{"compound": "WO3", "space_group": "Pm-3m", "system": "-1.6% biaxial strain in the (111) plane", "method": "DFT-PBEsol", "lattice constant a [Å]": 3.792, "density [g/cm³]": 7.066, "mean distance to the nearest neighbour [Å]": 1.896, "shortest distance from W to its first shell of neighbours [Å]": 1.896, "longest distance from W to its first shell of neighbours [Å]": 1.896, "strain normal to the (111) plane [%]": 1.922, "measured": "unstrained WO3 (P21/c): density 7.16 g/cm³ (specific gravity); unstrained WO3 (Pm-3m): a = 3.772 Å (powder)"}
{"compound": "TbMn4Ni", "space_group": "P-62m", "method": "DFT-PBE", "lattice constant a [Å]": 9.051, "lattice constant c [Å]": 4.021}
{"compound": "CdZn2O3", "space_group": "Cmc21", "system": "-1% biaxial strain in the (001) plane", "method": "DFT-PBE", "lattice constant a [Å]": 3.346, "lattice constant b [Å]": 17.65, "lattice constant c [Å]": 5.550, "density [g/cm³]": 5.901, "mean distance to the nearest neighbour [Å]": 2.028, "shortest distance from O to its first shell of neighbours [Å]": 1.979}
{"compound": "orthorhombic TaNb3C2N2", "space_group": "Pmm2", "system": "(001) biaxial strain, ε = +0.5%", "method": "DFT-r2SCAN", "lattice constant a [Å]": 2.877, "lattice constant b [Å]": 6.048, "lattice constant c [Å]": 5.174, "density [g/cm³]": 9.439, "mean distance to the nearest neighbour [Å]": 2.245, "shortest distance from Nb to its first shell of neighbours [Å]": 2.236}
{"compound": "cubic KNbO3", "system": "-2.4% axial strain in the [111] direction", "method": "DFT-PBE", "lattice constant a [Å]": 4.005, "density [g/cm³]": 4.656, "mean distance to the nearest neighbour [Å]": 2.163, "shortest distance from O to its first shell of neighbours [Å]": 2.002, "longest distance from O to its first shell of neighbours [Å]": 2.002, "mean transverse strain [%]": 0.669, "measured": "unstrained KNbO3 (cubic perovskite, Pm-3m): density 4.634 g/cm³ (calculated from crystal structure); unstrained KNbO3 (cubic, Pm-3m): a = 4.022 Å (phase above 435 C)"}
{"compound": "trigonal Nb8V2Ge7", "space_group": "P-31m", "method": "DFT-PBE", "lattice constant a [Å]": 7.789, "lattice constant c [Å]": 5.310}
{"compound": "Fe8Co5Pd3", "space_group": "Cmm2", "system": "-1.5% biaxial strain in the (001) plane", "method": "DFT-PBE", "lattice constant a [Å]": 5.440, "lattice constant b [Å]": 8.284, "lattice constant c [Å]": 8.720, "density [g/cm³]": 8.963, "mean distance to the nearest neighbour [Å]": 2.442, "shortest distance from Fe to its first shell of neighbours [Å]": 2.395}
{"compound": "BaMn2P2O8", "space_group": "P-3", "method": "PBE+U", "lattice constant a [Å]": 5.428, "lattice constant c [Å]": 8.412}
{"compound": "Sn3Si5", "space_group": "P-43m", "system": "-2.4% uniaxial strain along [111]", "method": "DFT-PBEsol", "lattice constant a [Å]": 5.822, "density [g/cm³]": 4.180, "mean distance to the nearest neighbour [Å]": 2.447, "shortest distance from Si to its first shell of neighbours [Å]": 2.368, "longest distance from Si to its first shell of neighbours [Å]": 2.576, "mean transverse strain [%]": 0.507}
{"compound": "W2AlN3", "space_group": "Immm", "system": "at 8 GPa", "method": "DFT-PBEsol", "lattice constant a [Å]": 2.808, "lattice constant b [Å]": 4.126, "lattice constant c [Å]": 9.553, "density [g/cm³]": 13.11, "mean distance to the nearest neighbour [Å]": 2.014, "shortest distance from W to its first shell of neighbours [Å]": 2.105}
{"compound": "Sn4S2SeTe", "space_group": "Pm", "system": "-0.5% biaxial strain in the (001) plane", "method": "rev-vdW-DF2", "lattice constant a [Å]": 4.545, "lattice constant b [Å]": 4.147, "lattice constant c [Å]": 23.27, "density [g/cm³]": 5.646, "mean distance to the nearest neighbour [Å]": 2.728, "shortest distance from Se to its first shell of neighbours [Å]": 2.762}
{"compound": "orthorhombic HfTaTi2O8", "space_group": "Pmmm", "system": "(001) biaxial strain, ε = -0.5%", "method": "DFT-r2SCAN", "lattice constant a [Å]": 3.061, "lattice constant b [Å]": 6.595, "lattice constant c [Å]": 6.718, "density [g/cm³]": 7.142, "mean distance to the nearest neighbour [Å]": 1.992, "shortest distance from Ti to its first shell of neighbours [Å]": 1.963}